GGA-PBEsol gives Ni1 O4 Se1 (space group Cmcm) (remark: not the ground state) an average volume per atom of 11.4 Å³/atom. Experiment gives it a volume of 11.58 Å³/atom (diffraction).